Calculated properties

When scandium monoantimonide (P6<sub>3</sub>/mmc, no. 194) is calculated with r²SCAN, the heat of formation is -1.14 eV/atom. In the lab, ScSb (Fm-3m) shows a formation enthalpy of -224 kJ/mol (298 K, direct synthesis calorimetry).

We ran HSEsol on a Zr<sub>Ti</sub> center in TiCoAs (Pnma, no. 62) (1 in 8) and found that its electronic density of states near the Fermi level (within about 0.4 eV) is 0.254 states/eV per atom.

We ran rev-vdW-DF2 on a sheet of Ge2SSe (Pmc21) (1 layer) and found that its CBM depth below vacuum is 3.49 eV.

We ran PBEsol+DMFT on a Sc<sub>Lu</sub> center in NaLuRuH<sub>6</sub> (F-43m, no. 216) (1 in 4) and found that its largest long-lived d-shell local moment in the paramagnetic state is 0.044 μB and its largest equal-time local magnetic moment of any d shell is 1.284 μB.

When an As<sub>Te</sub> center (next to 2 Mg and 2 Zn) in ordered Mg<sub>0.25</sub>Zn<sub>0.75</sub>S<sub>0.5</sub>Te<sub>0.5</sub> (Pm, no. 6) (12.5% As) is calculated with r2SCAN+D3(BJ)-ATM (remark: doubtful: the moment doesn't fit the electron count, so bands are partly filled on this k-mesh), the cell spin magnetic moment is 0.778 μB and the maximum local spin moment is 0.223 μB.

When a Sn<sub>Hf</sub><sup>0</sup> center in HfSnO<sub>4</sub> (P-42<sub>1</sub>m, no. 113) (24-atom cell, from the pure elements) is calculated with HSE (remark: doubtful: it includes the strain energy of another functional's geometry), the formation enthalpy is 5.63 eV.

When a Nb<sub>Si</sub> center in elemental silicon (Ia-3, no. 206) (1 in 64) is calculated with r²SCAN, the substitution energy E<sub>sub</sub> is 1.84 eV.

We ran PET-OMat-S (machine-learned potential) on a Pt<sub>Si</sub> center in CsCl-type ruthenium monosilicide (Pm-3m, no. 221) (1 in 16) and found that its substitution energy E<sub>sub</sub> is 1.98 eV.

We ran HSE on the (010) face of Ag<sub>2</sub>SiSeTe<sub>2</sub> (Cmc2<sub>1</sub>, no. 36) (3.7 Å film) and found that its theoretical band gap is 2.34 eV.

When Pd3PtCu4 (Im-3m) is calculated with r2SCAN+SOC, the formation energy referenced to the Pm-3m phases of PdCu and PtCu is -11.53 meV/atom.

When Li<sub>2</sub>SiTeSe<sub>2</sub> (Cmc2<sub>1</sub>, no. 36) is calculated with PET-OMat-S+D3(BJ) (machine-learned potential), the G<sub>H</sub> is 13.29 GPa, the VRH-averaged elastic modulus E is 35.01 GPa, the highest Γ-point phonon frequency of the simulation cell is 453.5 cm^-1, the Poisson's ratio (Voigt–Reuss–Hill average) is 0.317, the v<sub>L</sub> (polycrystal) is 3.620 km s⁻¹ and the S-wave velocity of the polycrystalline material is 1.876 km s⁻¹.

When Sc3S4 (P-1) is calculated with DFT-LDA, the electronic density of states near the Fermi level (within about 0.4 eV) is 0.308 states/eV per atom.

When a Zn<sub>Pd</sub><sup>0</sup> center (site 2 of 7) in Pd<sub>14</sub>ZnAs (Amm2, no. 38) (32-atom cell) is calculated with GGA-PBEsol, the electronic density of states near the Fermi level (within about 0.4 eV) is 1.078 states/eV per atom.

We ran AM05 on the (11-20) surface of Ti2VC (P63/mmc) (5.9 Å film) and found that its electronic density of states near the Fermi level (within about 0.2 eV) is 1.093 states/eV per atom.

When the (001) face of CaRu<sub>4</sub>Sn<sub>6</sub> (I-42m, no. 121) (14.7 Å film) is calculated with HSE (remark: doubtful: it includes the strain energy of another functional's geometry), the surface energy per unit area is 1.53 J/m².

When a neutral Ni vacancy in LaPtNi2 (C2/m) (36-atom cell, from the pure elements) is calculated with r2SCAN+rVV10 (remark: doubtful: it includes the strain energy of another functional's geometry), the formation enthalpy is 1.22 eV.